When unstrained SiO2 (C2/c) is measured, the volume is 17.22 Å³/atom (diffraction). Calculations on SiO2 (space group C2/c) (uniaxial [001] strain of -1.6%) with BKS (force field) yield a volume of 13 Å³/atom.
Calculations on Sn3HfSe8 (space group Pm-3m) (external pressure of 8 GPa) with DFT (PBEsol) yield a volume of 22 Å³/atom.
With DFT (PBEsol), we obtain for Al3Cu (space group C2/m) (uniaxial [100] strain of +1.2%) a volume of 15 Å³/atom.
Calculations on Ti2SrBaO6 (space group R3m) (biaxially strained by -2% in the (0001) plane) with rigid-ion Morse (force field) (remark: doubtful) yield a volume of 12 Å³/atom.
As measured, W (Im-3m) has a volume of 15.85 Å³/atom (diffraction). Calculations on W (space group Im-3m) with DFT (r2SCAN) yield a volume of 16 Å³/atom.
With DFT (LDA), we obtain for Mg3Se2S (space group Imm2) a volume of 25 Å³/atom.
With PET-MAD-S 1.6 (machine-learned potential), we obtain for Sn8Cu3Au5 (space group P2/m) a volume of 21 Å³/atom.
Calculations on InBGe (space group P63/mmc) with DFT (r2SCAN) yield a volume of 19 Å³/atom.
Calculations on Ga2AgLiS4 (space group I-42m) (biaxially strained by +1.2% in the (001) plane) with PET-OMat-S+D3(BJ) (machine-learned potential) yield a volume of 20 Å³/atom.
Calculations on MgCaNCl (space group I-4m2) with WC yield a volume of 17 Å³/atom.
When NaF (Fm-3m) is measured, the volume is 12.49 Å³/atom (341 K, diffraction). With r2SCAN+D4, we obtain for rock-salt NaF (space group Fm-3m) a volume of 12 Å³/atom.
With MACE-MPA-0 (machine-learned potential), we obtain for ScCdCuO3 (space group P3m1) a volume of 13 Å³/atom.
With PET-OMAD-S (machine-learned potential), we obtain for Zn5S4Se (space group R3m) (uniaxial [11-20] strain of -0.75%) a volume of 20 Å³/atom.
Experimentally, ZnS (P63mc) has a volume of 19.81 Å³/atom (diffraction). Calculations on hexagonal ZnS with LAK yield a volume of 20 Å³/atom.
Calculations on γ′-PdFe3N with CHGNet 0.3.0 (machine-learned potential) yield a volume of 11 Å³/atom.
Calculations on B2CTe (space group P3m1) with rev-vdW-DF2 yield a volume of 13 Å³/atom.
Calculations on VMnAsSb (space group P3m1) (external pressure of 6 GPa) with DFT (PBEsol) yield a volume of 16 Å³/atom.
As measured, unstrained GeS (Pnma) has a volume of 20.54 Å³/atom (diffraction). Calculations on GeS (space group R3m) (+1.5% biaxial strain in the (0001) plane) with DFT (r2SCAN) (remark: doubtful: it relaxed to a cell whose proportions differ from the given one's by over 8%) yield a volume of 21 Å³/atom.
Calculations on InScY2N4 (space group C2/m) with DFT (PBEsol) yield a volume of 13 Å³/atom.
Calculations on ScBN2 (space group P-6m2) with rev-vdW-DF2 yield a volume of 14 Å³/atom.
Experiment gives Mg2SiO4 (Pnma) a volume of 10.31 Å³/atom (77 K, diffraction). With DFT (PBEsol), we obtain for Mg2SiO4 (space group P-3m1) a volume of 10 Å³/atom.
Calculations on MoRu (space group Cmmm) with DFT (PBE) (remark: doubtful: it relaxed to a cell whose proportions differ from the given one's by over 8%) yield a volume of 15 Å³/atom.
Measurements on NaI (Fm-3m) at ambient pressure find a volume of 33.90 Å³/atom (diffraction). Calculations on NaI (space group Fm-3m) (at 1.5 GPa) with PW91 yield a volume of 32 Å³/atom.
With DFT (LDA), we obtain for Al2Ti5C3 MAX phase (biaxially strained by +2% in the (0001) plane) a volume of 13 Å³/atom.